Computed values

DFT-LDA run on BiAs6 in C2/m finished: atomic volume = 21.1 Å^3/atom
rev-vdW-DF2 run on GeBi3SbTe7 in P3m1 finished: atomic volume = 32.8 Å^3/atom
rSCAN run on zinc-blende GaBi, P = 1 GPa finished: atomic volume = 31.5 Å^3/atom
revPBE run on PbTiO3 in R32 finished: atomic volume = 14.3 Å^3/atom; vs measured: PbTiO3 (P4mm): volume 12.67 Å³/atom (158 K, diffraction)
SevenNet-0 (machine-learned potential) run on ordered MoGe0.5Si1.5 in Amm2 finished: atomic volume = 14.1 Å^3/atom
MACE-MPA-0+D3(BJ) (machine-learned potential) run on cinnabar-type HgO finished: atomic volume = 16.8 Å^3/atom; vs measured: HgO (Imm2): volume 16.13 Å³/atom (diffraction)
SevenNet-l3i5 (machine-learned potential) run on AgF2H in R-3m finished: atomic volume = 14.9 Å^3/atom
DFT (PBE) run on NbP in P63/mmc, initially wurtzite finished: atomic volume = 19.4 Å^3/atom
PBE+D3 run on MgGeN2 in P3m1, +0.8% uniaxial deformation along [0001] finished: atomic volume = 12.1 Å^3/atom
DFT (PBE) run on Bi3Sb in Cm, +0.75% uniaxial deformation along [100] finished: atomic volume = 35.8 Å^3/atom
PBE+D3(BJ) run on w-InN finished: atomic volume = 16.2 Å^3/atom; vs measured: volume 15.39 Å³/atom (diffraction)
MACE-MPA-0 (machine-learned potential) run on PtNiAl2 in P21, -1.6% biaxial strain in the (010) plane finished: atomic volume = 13.4 Å^3/atom
PET-MAD-S 1.6+D3(BJ) (machine-learned potential) run on tetragonal CsPbI3, (001) in-plane biaxial strain of -1% finished: atomic volume = 47.3 Å^3/atom; vs measured: unstrained CsPbI3 (Pnma): volume 44.39 Å³/atom (293 K, diffraction)
DFT (PBE) run on AlIn2GaN4 in Cm finished: atomic volume = 13.5 Å^3/atom
rev-vdW-DF2 run on Ga2AlB3N6 in R3 finished: atomic volume = 11.4 Å^3/atom
DFT (PBEsol) run on PtPdNi2Si4 in Pm, +2.25% uniaxial deformation along [010] finished: atomic volume = 13.3 Å^3/atom
PET-OMat-S+D3(BJ) (machine-learned potential) run on VCl2 in C2/m, (001) in-plane biaxial strain of +2.25% (remark: doubtful: it relaxed to a cell whose proportions differ from the given one's by over 8%) finished: atomic volume = 21.2 Å^3/atom
optB88-vdW run on Nb2O5 in I4/mmm, P = 5 GPa finished: atomic volume = 18.6 Å^3/atom; vs measured: Nb2O5 (C2/c) at ambient pressure: volume 11.91 Å³/atom (diffraction)
DFT (PBEsol) run on cadmoselite (CdSe) finished: atomic volume = 28.0 Å^3/atom; vs measured: volume 28.05 Å³/atom (diffraction)
DFT (PBEsol) run on ordered Ge1.5Si1.5N4 in P-6, (0001) in-plane biaxial strain of -1.2% finished: atomic volume = 11.2 Å^3/atom
r2SCAN meta-GGA run on hexagonal close-packed Al, P = 4.5 GPa finished: atomic volume = 15.2 Å^3/atom; vs measured: Al (Fm-3m) at ambient pressure: volume 16.41 Å³/atom (diffraction)
r2SCAN+rVV10 run on GeBi3SbS7 in P3m1 finished: atomic volume = 24.7 Å^3/atom
MACE-MPA-0+D3(BJ) (machine-learned potential) run on CdSnGe2O7 in C2, (001) in-plane biaxial strain of -0.8% finished: atomic volume = 13.0 Å^3/atom
DFT (PBEsol) run on CsRbClI in P4mm finished: atomic volume = 46.8 Å^3/atom
PET-MAD-S 1.6 (machine-learned potential) run on ordered In0.5Al0.5Sb in R3m finished: atomic volume = 32.1 Å^3/atom
DFT (PBE) run on HfSiC2 in R3m finished: atomic volume = 13.4 Å^3/atom
DFT (PBE) run on 4H-SiC in P63mc, -1.6% uniaxial deformation along [0001] finished: atomic volume = 10.4 Å^3/atom; vs measured: unstrained SiC (24-layer polytype, R3m): volume 10.37 Å³/atom (diffraction)
DFT (PBE) run on CuGaSSe in Cc, (100) in-plane biaxial strain of -2.4% finished: atomic volume = 20.4 Å^3/atom
r2SCAN+rVV10 run on cubic GeTe in Fm-3m finished: atomic volume = 26.2 Å^3/atom; vs measured: volume 27.27 Å³/atom (diffraction)
PET-MAD-S 1.6+D3(BJ) (machine-learned potential) run on ordered Sn0.2Si0.8C in R3m finished: atomic volume = 11.4 Å^3/atom
PET-OMat-S (machine-learned potential) run on CSi5 in C2/m finished: atomic volume = 16.7 Å^3/atom
DFT (PBE) run on Cd3SiO in Pm-3m finished: atomic volume = 19.6 Å^3/atom